Computed values

Task: estimate the r2SCAN+rVV10 result for K2PtCl6-type Cl₆Tl₂Zr.
Answer: m*_DOS,e 4.75 m0, electron effective mass in the lightest direction 2.18 m0, effective electron mass mn* in the direction of largest mass 2.18 m0, interband spacing to the next-higher band at the electron band edge 0.00 eV, hole density-of-states effective mass 8.75 m0 and hole effective mass in the lightest direction 1.60 m0

Task: estimate the r²SCAN result for monoclinic Ge₂LaPt₂ (P2₁/c).
Answer: atomic volume 19.5 Å^3/atom

Q: What does DD-r2SCANH give for C₁₁H₉O₁₀ (P3̄)?
A: The Eg^dir − Eg (DD-r2SCANH) is 0.00 eV.

Task: estimate the r2SCAN+rVV10 result for Cl₄Rb₃Tl (Im3̄m).
Answer: atomic volume 28.7 Å^3/atom

Q: What does r2SCAN+rVV10 give for Ga2Al3Ge3Te4 (R-3m)?
A: The net magnetic moment μ is 0.00 μB/atom.

Task: estimate the r²SCAN result for the AcAg₂Ba(101) surface (P2₁/m).
Answer: work function φ 2.25 eV

Experimentally, MgSc2S4 (Fd-3m) has a volume of 21.43 Å³/atom (diffraction).
Q: What does r2SCAN+rVV10 give for MgSc2S4 (Fd-3m)?
A: The atomic volume is 21.4 Å^3/atom.

Q: What does r²SCAN give for BaSbO3 (Fm-3m)?
A: The formation enthalpy is -2.20 eV per atom.

Task: estimate the HSE06 result for O₂PoY₂ (C2/c).
Answer: calculated minimum direct energy gap 2.04 eV, density ρ 6.97 g cm⁻³ and ΔE vs. competing phases -109 meV/atom

Task: estimate the DD-r2SCANH with spin-orbit coupling result for defect chalcopyrite Ga₂MgSe₄.
Answer: Eg^dir − Eg (DD-r2SCANH) 0.00 eV

Q: What does r2SCAN+rVV10 give for Cs2SeS (Pmc21)?
A: The atomic volume is 35.5 Å^3/atom.

Q: What does r²SCAN give for RbBa3(N3)Te3 (P2/m)?
A: The formation enthalpy is -1.33 eV per atom.